compound, space group, case, theory, computed smallest direct gap [eV], lab value
tungstenite (tungsten(IV) sulfide), "P63/mmc, #194", shear strain of +1.12% between the [11-20] and [0001] directions, LDA (VWN), 1.832, "WS2 (P63/mmc): smallest direct gap 1.97 eV (roughly, as the A exciton's energy, at an unstated temperature, by spectroscopic ellipsometry, on exfoliated multilayer flakes)"
calcium pyrotantalate, "Cmcm, #63", under 20 GPa pressure, DFT-HSE06, 4.484, -